DFT results

Q: What does PBEsol give for Zn4Se2STe [Pm] (remark: doubtful)?
A: The static dielectric constant is 10.

Q: What does PET-OMAD-S (machine-learned potential) give for SrLaPt2P2 [P-3m1]?
A: The incompressibility is 97 GPa.

Task: estimate the r²SCAN result for CuO [P42/mmc] (remark: without LO-TO splitting).
Answer: highest phonon wavenumber at q = 0 (without LO–TO splitting) 537 cm^-1
Experimentally, CuO (monoclinic (tenorite), C2/c) has a highest zone-centre phonon of 625 cm⁻¹ (powder, 300 K, Raman spectroscopy).

Task: estimate the LDA result for WVS3Se [P3m1].
Answer: DOS within ~0.2 eV of E_F 0.530 states/eV per atom and largest on-site spin moment 0.000 Bohr magnetons

Task: estimate the PBEsol result for Sr2PtPd3 [R-3m].
Answer: ρλ perpendicular to the c-axis 20.64 10⁻¹⁶ Ω m², ρ_0λ along c 12.83 10⁻¹⁶ Ω m², Poisson's ratio ν_H in the Hill approximation 0.323, longitudinal wave velocity of the polycrystalline aggregate 4.083 km/s, v_t (polycrystal) 2.089 km/s and Debye temperature from elastic constants 258.7 K

Q: What does PBEsol give for YAu2Ge2 [I4/mmm]?
A: The c33 is 162.2 GPa, the c44 is 36.75 GPa, the Poisson's ratio ν_H in the Hill approximation is 0.383, the longitudinal wave velocity of the polycrystalline aggregate is 3.678 km/s, the v_t (polycrystal) is 1.601 km/s and the Debye temperature from elastic constants is 200.5 K.

Q: What does AM05 give for Y2IrSi [Amm2] (-2% uniaxial strain along [001])?
A: The DOS within ~0.2 eV of E_F is 0.715 states/eV per atom and the mean Fermi velocity ⟨v_F⟩ is 3.163 10⁵ m/s.

Q: What does optB88-vdW give for SrAgF4 [I4/mcm]?
A: The DOS within ~0.4 eV of E_F is 0.450 states/eV per atom.

Q: What does r²SCAN give for Zr2InC [R3m] (with the lattice vectors of Nb2InC)?
A: The 300 K lattice-scattering resistivity in the basal plane is 8.590 μΩ-cm, the phonon-limited resistivity along the c axis at 300 K is 63.08 μΩ-cm, the EPC constant λ is 0.151 and the electronic mean free path ℓ at 300 K is 17.55 nm.

Q: What does r²SCAN give for Li2ZrGeN2O2 [Pmm2]?
A: The electron effective mass m* is 0.33 m_0.

Task: estimate the PBEsol result for MoB2 [Pmmn].
Answer: DOS within ~0.2 eV of E_F 0.199 states/eV per atom, Voigt–Reuss–Hill shear modulus 219.7 GPa, VRH Young's modulus 529.7 GPa, Drude plasma energy ħω_p averaged over directions 3.953 eV, direction-averaged ρλ 19.15 10⁻¹⁶ Ω m² and Poisson's ratio ν_H in the Hill approximation 0.205
As measured, MoB2 (phase not stated) has a Young's modulus of 569 GPa.

Task: estimate the LDA result for In2PSb [R3m] (external pressure of 1.5 GPa).
Answer: DOS within ~0.2 eV of E_F 0.047 states/eV per atom